First-principles data

Al₂CuO₄ spinel, -1% uniaxial strain parallel to [111] by PBEsol → net magnetization 0.1 μB/atom
CoMo₆ (R3̄m, no. 166), pressurized to 1.5 GPa by PBEsol → net magnetization 0.3 μB/atom
Ba₂Ni₃O₂Sb₂ (I4/mmm, no. 139) by PBEsol (remark: doubtful) → net magnetization 0.1 μB/atom
5H-BaCrO₃ (P3̄m1, no. 164), at the lattice parameters of BaVO₃ by PBEsol → net magnetization 0.4 μB/atom
Co₇W (Fm3̄m, no. 225) by r2SCAN → net magnetization 1.1 μB/atom
Fe₂O₇P₂ (P2₁/c, no. 14) by HSE06 → net magnetization 0.7 μB/atom
NiO₆SnY₂ (P4/mmm, no. 123) by PBEsol → net magnetization 0.0 μB/atom
Al₄Pt₂Ru (C2/m, no. 12) by r2SCAN → net magnetization 0.1 μB/atom
Ni₇Re (Fm3̄m, no. 225) by r2SCAN → net magnetization 0.5 μB/atom
CrHfMo₂N₄ (P3m1, no. 156) by PBEsol → net magnetization 0.2 μB/atom
CuO₃Si (Pmma, no. 51), -2.4% biaxial strain in (001), no Poisson relaxation by r2SCAN+rVV10 (remark: not the ground state) → net magnetization 0.2 μB/atom
Co₄PtTi₅ (P4/mmm, no. 123) by BLYP → net magnetization 0.3 μB/atom
Co₃Mn₃Ni₂ (Immm, no. 71), +3% equibiaxial strain in (100) by LDA → net magnetization 1.5 μB/atom
Se₆Te₂VW₃ (P6̄m2, no. 187) by rev-vdW-DF2 → net magnetization 0.1 μB/atom
Sc4PtCo2Ga (R-3m) by LDA → net magnetization 0.0 μB/atom
ordered Ba₀.₅Sr₀.₅Co₂O₄ (P3̄, no. 147), +3% uniaxial strain parallel to [0001] by HSE06 → net magnetization 0.0 μB/atom
GdTe2 (P4/nmm), +1% uniaxial strain along [001] by PBEsol → net magnetization 2.3 μB/atom
L12-ordered CoPt₃, ↑↑↓↓ spin order by r2SCAN → net magnetization 0.0 μB/atom [observed: Co0.25Pt0.75 (Pm-3m): saturation moment per atom = 0.61 μB]
Br₂Ca₃Fe₂O₅ (I4/mmm, no. 139) by rev-vdW-DF2 → net magnetization 0.5 μB/atom
L10 CoPt (P4/mmm, no. 123), -1.5% equibiaxial strain in (001) by OFR2 → net magnetization 1.1 μB/atom [observed: unstrained CoPt (P4/mmm): net moment = 1.2 μB/atom]
Ba2FePbO6 (Fm-3m), at 12 GPa by TM (remark: not the ground state) → net magnetization 0.3 μB/atom
Co₅Ge₂Ni₂Si₂ (P3m1, no. 156) by r2SCAN → net magnetization 0.3 μB/atom
PtV2Ge4 (R-3m) by PBEsol (remark: doubtful: it relaxed to a cell whose proportions differ from the given one's by over 8%) → net magnetization 0.0 μB/atom
Co₄InSc₅ (P4/mmm, no. 123) by PBEsol → net magnetization 0.1 μB/atom